Comparing methods with experiment: lattice constant a

1T-TiSe2: calculated: PBE0 3.552 Å; LDA 3.439 Å; PBEsol 3.471 Å; AM05 3.47 Å; PBE 3.541 Å; r2SCAN+D3 3.536 Å; HSE06 3.551 Å; r2SCAN 3.562 Å | expt.: 3.527 Å (1T, normal (high-temperature) phase); 3.535 Å (octahedral); 3.54 Å; 3.537 Å (C6 (CdI2 type), 298 K)
Yb7Au3 (P63mc): calculated: r2SCAN 10.13 Å | expt.: 10.372 Å (diffraction)
breithauptite (NiSb) (P63/mmc): calculated: PBEsol 3.915 Å; PBE 3.971 Å; r2SCAN 3.926 Å | expt.: 3.94 Å (diffraction)
gamma-Cu5Zn8: calculated: PBE 8.883 Å | expt.: 8.86 Å (γ, cI52)
CaMn2Ge2 (I4/mmm): calculated: PBE 3.995 Å; PBEsol 3.941 Å | expt.: 4.153 Å (270 K, neutron powder diffraction); 4.17 Å (diffraction)
Mo6SnS8 (R-3): calculated: PBEsol 9.059 Å; PBE 9.262 Å | expt.: 9.164 Å (diffraction); 9.19 Å; 9.174 Å (powder, diffraction)
HoCo12B6 (R-3m): calculated: PBE 9.374 Å | expt.: 9.404 Å (SrNi12B6 type, 78 K)
CeRu2P2 (I4/mmm): calculated: PBEsol 4.023 Å; r2SCAN 4.054 Å | expt.: 4.042 Å